{"compound": "monoclinic Sn2GeSi11", "space_group": "Cm", "system": "In substitutional on Sn (site 1 of 2), on 1 of 6 sublattice sites", "method": "PBEsol", "remark": "doubtful", "net spin moment of the cell [μB]": 0.200, "largest spin moment on one atom [μB]": 0.021}
{"compound": "Sc8SnSb5", "space_group": "I-4", "system": "As substituting for Sb (site 1 of 2), 1 in 10", "method": "PBEsol", "density of states within about 0.4 eV of the Fermi level [states/eV per atom]": 0.904}
{"compound": "orthorhombic TiGeO4", "space_group": "Pmc21", "system": "neutral missing Ti atom, 24-atom simulation cell", "method": "LDA", "net spin moment of the cell [μB]": 2, "largest spin moment on one atom [μB]": 0.403}
{"compound": "orthorhombic Pt2Co4TaTi", "space_group": "Pmm2", "system": "neutral missing Co atom (site 3 of 4), 32-atom simulation cell", "method": "r²SCAN+rVV10", "remark": "doubtful", "density of states within about 0.4 eV of the Fermi level [states/eV per atom]": 0.447, "spin polarisation near the Fermi level [%]": -61.80, "net spin moment of the cell [μB]": 10, "largest spin moment on one atom [μB]": 1.493}
{"compound": "BaSrHfSe4", "space_group": "Pm", "method": "LDA", "calculated band gap [eV]": 1.99}
{"compound": "orthorhombic ordered Mg0.375Cd0.375Zn0.25O", "space_group": "Amm2", "system": "neutral missing O atom (next to 2 Mg and 4 Zn), 32-atom simulation cell", "method": "PBEsol", "mean outward shift of the defect site's first shell of neighbours [Å]": -0.010, "largest shift of a host atom [Å]": 0.486}
{"compound": "trigonal GaCu2Ni3(10-10) slab", "space_group": "P-3m1", "system": "slab thickness = 10.3 Å", "method": "HSE06", "remark": "doubtful: it includes the strain energy of another functional's geometry", "surface energy [J/m2]": 1.94}
{"compound": "rhombohedral La3P2", "space_group": "R-3m", "system": "neutral missing P atom, 35-atom simulation cell", "method": "r2SCAN", "mean outward shift of the defect site's first shell of neighbours [Å]": 0.037, "largest shift of a host atom [Å]": 0.046}
{"compound": "hexagonal PtIrTi", "space_group": "P63/mmc", "method": "vdW-DF3-opt2", "calculated band gap [eV]": 0.00}
{"compound": "monoclinic ordered Hf0.5Ti1.5NbC3", "space_group": "C2/m", "system": "Si substitutional on C (site 2 of 2), on 1 of 18 sublattice sites", "method": "PBEsol", "density of states within about 0.4 eV of the Fermi level [states/eV per atom]": 0.290}
{"compound": "rhombohedral VTi3CN3", "space_group": "R3m", "system": "P substitutional on N (site 2 of 3), on 1 of 12 sublattice sites", "method": "HSE06", "remark": "doubtful: it includes the strain energy of another functional's geometry", "substitution energy [eV]": 2.85}
{"compound": "Ba2As", "space_group": "I4/mmm", "system": "(100) surface, 12.3 Å film", "method": "PBEsol", "surface energy [J/m2]": 0.44}
{"compound": "monoclinic strontium iron niobate(010) slab", "space_group": "P21/c", "system": "slab thickness = 5.6 Å", "method": "r2SCAN", "remark": "not the ground state", "largest spin moment on one atom [μB]": 3.768}
{"compound": "TiIrGe", "space_group": "P-6m2", "method": "PET-MAD-S 1.6 (machine-learned potential)", "bulk modulus [GPa]": 159}
{"compound": "A15 V3Si", "space_group": "Pm-3n", "system": "Pd substituting for Si, 1 in 8", "method": "PBEsol", "density of states within about 0.4 eV of the Fermi level [states/eV per atom]": 1.142}
{"compound": "ilmenite-type calcium stannate", "system": "Ga substitutional on Sn, doped with 12.5% gallium", "expt.": "undoped CaSnO3 (R-3): band gap 4.4 eV (powder, optical absorption)", "method": "HSE06", "calculated widest gap near the Fermi level [eV]": 4.264, "calculated gap between filled and empty levels [eV]": 0.317, "net spin moment of the cell [μB]": 1, "largest spin moment on one atom [μB]": 0.144}